TiRh$_5$ in No. 65, at a pressure of 10 GPa by PET-MAD-S 1.6 (machine-learned potential) → lowest Γ-point phonon frequency excluding acoustic modes (imaginary reported as negative) 145.2 cm^-1
LiAgAl$_2$TeSe$_3$ in No. 8 by r²SCAN → ΔH$_f$ -0.88 eV/atom
CaFe$_2$Al$_3$ in No. 123 by PBEsol (remark: doubtful: it relaxed to a cell whose proportions differ from the given one's by over 8%; without LO-TO splitting) → highest Γ-point phonon frequency 336 cm^-1
Ag$_4$Al in No. 71, at a pressure of 10 GPa by PBEsol → mean density of states in a window of roughly ±0.2 eV centred on E$_F$ 0.235 states/eV per atom
Y6Pd2Li3Ag in I4mm by MACE-MPA-0 (machine-learned potential) → compression modulus 45 GPa
Cd$_5$S$_2$Se$_2$Te in No. 44 by PET-MAD-S 1.6 (machine-learned potential) (remark: without LO-TO splitting) → highest Γ-point phonon frequency 265 cm^-1
Cd3HgZn2S6 in P3m1 by Stillinger-Weber (force field) → average volume per atom 23.0 A^3/atom
KNaMg$_2$Si$_4$O$_{10}$F$_2$ in No. 12, uniaxial strain ε = -1.5% along [100] by PBEsol → lowest Γ-point phonon frequency excluding acoustic modes (imaginary reported as negative) 65.90 cm^-1, average high-frequency dielectric constant 2.490, directionally averaged long-wavelength refractive index 1.578
Cu$_2$CdGeS$_2$Te$_2$ in No. 42 by HSE06 → average volume per atom 24.3 A^3/atom
Sc$_3$Sb$_2$ in No. 166 by HSE06 → lowest Γ-point phonon frequency excluding acoustic modes (imaginary reported as negative) 33.90 cm^-1
Nb$_2$WB$_6$ in No. 166, in the Mo$_2$WB$_6$ lattice by PET-OMat-S (machine-learned potential) → lowest Γ-point phonon frequency excluding acoustic modes (imaginary reported as negative) 127.3 cm^-1
Rb$_2$AcYS$_4$ in No. 10 by PBEsol → aggregate shear-wave velocity V$_S$ 2.346 km s⁻¹, θ$_D$ from the mean sound velocity 252.1 K
MgAlAsO in Pca21 by PBEsol → ΔH$_f$ -1.46 eV/atom
In$_3$GaPSb$_3$ in No. 6, shear strain of +4.5% between the [001] and [010] directions by SOGGA → energy difference ΔE with respect to the unstrained lattice 4.739 meV atom⁻¹, stress in shear 1.128 GPa
Sc$_2$ZrN$_3$ in No. 71, uniaxial strain ε = -1.5% along [010] by LDA → mean density of states in a window of roughly ±0.2 eV centred on E$_F$ 0.178 states/eV per atom, energy difference ΔE with respect to the unstrained lattice 3.993 meV atom⁻¹, tension-positive uniaxial stress -7.940 GPa
CsCdSbCl$_6$ in No. 149 by r2SCAN+D3(BJ)-ATM → lowest Γ-point phonon frequency excluding acoustic modes (imaginary reported as negative) 22.25 cm^-1, average high-frequency dielectric constant 2.924, directionally averaged long-wavelength refractive index 1.710, extraordinary minus ordinary refractive index -0.150
Ga$_3$AlAs$_4$ in No. 25 by PBEsol → ΔH$_f$ -0.34 eV/atom
GeSiC in No. 156, uniaxial strain ε = -1% along [0001] by HSE06 → theoretical VBM–CBM gap 0.00 eV
GaNbO$_4$ in No. 12, ε$_{biax}$ = +1.5% in the (001) plane, all other strains zero by PBEsol → energy difference ΔE with respect to the unstrained lattice 7.094 meV atom⁻¹, mean in-plane stress (negative in compression) 5.853 GPa
CuSnAsSe in No. 160 by PBEsol → lowest Γ-point phonon frequency excluding acoustic modes (imaginary reported as negative) 40.81 cm^-1
chalcopyrite CuInTe$_2$ by PBEsol → average volume per atom 29.6 A^3/atom [experimental value: volume 29.33 Å³/atom (diffraction)]
BaAu$_2$O$_4$ in No. 88 by PBEsol+D3 (remark: doubtful: it includes the strain energy of another functional's geometry) → ΔH$_f$ -1.25 eV/atom
Ca$_2$AuSb in No. 225 by r²SCAN (remark: without LO-TO splitting) → highest Γ-point phonon frequency 179 cm^-1
WTiMoS$_6$ in No. 156 by GFN1-xTB (tight binding) (remark: doubtful: it relaxed to a cell whose proportions differ from the given one's by over 8%) → elastic constant C$_{33}$ 77.19 GPa, elastic constant C$_{44}$ 7.10 GPa, VRH Poisson's ratio 0.306
InBN$_2$ in No. 115, (110)-plane biaxial strain: +0.75% by r²SCAN → lattice constant a 2.934 Å, unit cell dimension c 4.695 Å, density 6.314 g/cc, average distance from each atom to its closest neighbor 1.789 Å, distance from indium to the closest atom in its first coordination shell 2.122 Å, maximum distance from In to its first-shell neighbors 2.122 Å
MgHg3Se4 in P-43m by r²SCAN → ΔH$_f$ -0.54 eV/atom
Ru$_2$AgNi in No. 99 by PBEsol → direction-averaged ρλ 6.587 10⁻¹⁶ Ω m², in-plane ρ$_0$ × λ (⊥ c) 5.378 10⁻¹⁶ Ω m², ρ × λ parallel to the c axis 11.96 10⁻¹⁶ Ω m², VRH Poisson's ratio 0.295, polycrystalline longitudinal elastic wave velocity v$_l$ 5.538 km s⁻¹, aggregate shear-wave velocity V$_S$ 2.984 km s⁻¹
CaHSCl in No. 186 by rMGGAC → theoretical VBM–CBM gap 5.12 eV
Sc$_3$GaInN$_5$ in No. 44 by HSE06 → theoretical E$_g$ (direct) 2.244 eV
Cu$_6$SnWSe$_4$S$_4$ in No. 44, (010)-plane biaxial strain: +2.4% by r²SCAN → average volume per atom 21.6 A^3/atom
PbS$_2$ in No. 58 by HSE06 → theoretical E$_g$ (direct) 1.676 eV
Co$_3$Cu in No. 123 by EAM (force field) → lowest Γ-point phonon frequency excluding acoustic modes (imaginary reported as negative) 137.6 cm^-1